VPt2Si3 (Pmc21, No. 26), biaxially strained by -2.4% in the (001) plane | r²SCAN | longest Si–neighbour distance in the first coordination sphere: 2.870 Å | strain perpendicular to the (001) plane: 1.600 %
1T-titanium(IV) selenide, biaxially strained by -2% in the (0001) plane | LDA | volume per atom: 19.2 A^3/atom [observed: unstrained TiSe2 (P-3m1): volume 21.80 Å³/atom (diffraction)]
Y3TlZnP4 (P-43m, No. 215) | GGA-PBE | softest optical mode frequency at q = 0 (negative if unstable): 50.84 cm⁻¹ | direction-averaged optical dielectric constant: 8.435
Ba2ZrTiO6 (P4/mmm, No. 123), biaxially strained by +3% in the (100) plane, cell otherwise fixed | GGA-PBE (remark: doubtful) | reciprocal of the direction-averaged inverse hole effective mass: 1.345 mₑ | energy relative to the unstrained structure: 26.47 meV atom⁻¹
ScHg2SbO6 (Fm-3m, No. 225) | MACE-MPA-0 (machine-learned potential) (remark: without LO-TO splitting) | highest-frequency Γ mode without LO–TO splitting: 802 cm⁻¹
ordered InP0.2As0.8 (Cm, No. 8), biaxially strained by -4.5% in the (001) plane, cell otherwise fixed | r²SCAN | mean nearest-neighbor separation: 2.530 Å | shortest As nearest-neighbour distance: 2.555 Å | longest As–neighbour distance in the first coordination sphere: 2.578 Å
W2MoO9 (Cmmm, No. 65) | PET-OMat-S (machine-learned potential) (remark: without LO-TO splitting) | highest-frequency Γ mode without LO–TO splitting: 935 cm⁻¹
In4Ga2As3Sb3 (Amm2, No. 38), P = 3 GPa | GGA-PBEsol | volume per atom: 22.7 A^3/atom